DFT results

When SnCaBeSiP4 (No. 82) is calculated with PET-MAD-S 1.6 (machine-learned potential), the formation energy is -0.34 eV/atom.

We ran PET-OMat-S (machine-learned potential) on Rb2AgBi intermetallic (No. 63) and found that its shear modulus (Hill average) is 6.09 GPa, its Young's modulus (Hill average) is 15.70 GPa, its Poisson's ratio (Hill average) is 0.289, its longitudinal speed of sound in a polycrystal is 2.055 km/s, its transverse speed of sound in a polycrystal is 1.120 km/s and its elastic Debye temperature is 107.3 K.

When Ca6Se3S2 (No. 12) is calculated with DFT (LDA), the volume is 25.3 Å³/atom.

When delta′-NbN (+1.5% uniaxial strain along [1-100]) is calculated with HISS, the volume is 10.5 Å³/atom. Experimentally, unstrained NbN (P63/mmc) has a volume of 10.55 Å³/atom (diffraction).

When RbLi2InBr4Cl2 (P-1) is calculated with DFT (LDA) (remark: doubtful: it includes the strain energy of another functional's geometry), the formation energy is -1.65 eV/atom.

When 4H-SiC (P63mc) (-3.6% biaxial strain in the (0001) plane, other dimensions held) is calculated with DD-RSH-CAM, the theoretical smallest direct gap is 4.538 eV. Experimentally, unstrained SiC (cubic, F-43m) has a smallest direct gap of 6.0 eV (300 K).

We ran WC on TaNiCo intermetallic (No. 194) (on the lattice of TaIrCo) and found that its density of states within about 0.2 eV of the Fermi level is 0.934 states/eV per atom and its largest spin moment on one atom is 0.000 μB.

We ran DFT-r2SCAN on cesium strontium indium chloride (CsSrInCl6) (No. 149) (remark: without LO-TO splitting) and found that its highest zone-center phonon is 262 cm-1.